Calculated properties

GGA-PBEsol run on rhombohedral Sc4SeTe2 [No. 166], (11-20) biaxial strain, ε = -1% finished: mean density of states in a window of roughly ±0.2 eV centred on EF = 1.034 states/eV per atom, strain energy = 2.116 meV per atom, avg. in-plane stress (+ = tension) = -1.400 GPa
PET-OMat-S (machine-learned potential) run on orthorhombic CaSc2O4 (calcium scandium oxide) [No. 62], sheared by +3.6% between the [100] and [010] axes finished: strain energy = 3.326 meV per atom, tangential stress = 2.447 GPa
HSE run on CoFe2Si [Fm-3m] finished: net spin moment = 1.75 μ_B/atom [measured: saturation moment per atom 1.3 μB (polycrystal, 1.8 K, SQUID saturation magnetization)]
HSE run on tetragonal Pt-Co-Ni-Al compound Pt2CoNiAl4 [No. 99] finished: computed bandgap = 0.00 eV
r2SCAN+D3(BJ) run on orthorhombic Ba-Cu-Bi compound BaCu2Bi4 [No. 65], (010) biaxial strain, ε = -0.8% finished: mean density of states in a window of roughly ±0.2 eV centred on EF = 0.437 states/eV per atom, strain energy = 1.198 meV per atom, avg. in-plane stress (+ = tension) = -0.772 GPa
PET-OMat-S (machine-learned potential) run on Mg3NbIr4 [I41/amd] finished: E_f = -0.48 eV atom⁻¹
r²SCAN run on Cd3S2Te [Cm], +3% biaxial strain in the (001) plane finished: volume = 29.4 Å³ per atom
GGA-PBEsol run on ErCoC [P42/mmc], +1.6% uniaxial strain along [100] finished: net spin moment = 1.07 μ_B/atom
MACE-MPA-0 (machine-learned potential) run on Ca2HfO4 [I4/mmm] (remark: without LO-TO splitting) finished: highest Γ-point phonon frequency = 660 1/cm
r2SCAN+D3(BJ) run on monoclinic C5FeO5 [No. 15] finished: volume = 15.0 Å³ per atom [measured: volume 16.01 Å³/atom (diffraction)]
MACE-MPA-0 (machine-learned potential) run on La2Fe2Ag [Cmmm] (remark: without LO-TO splitting) finished: highest Γ-point phonon frequency = 162 1/cm
GGA-PBEsol run on tetragonal MgIn2Se4 (magnesium indium selenide) [No. 82] finished: computed bandgap = 1.27 eV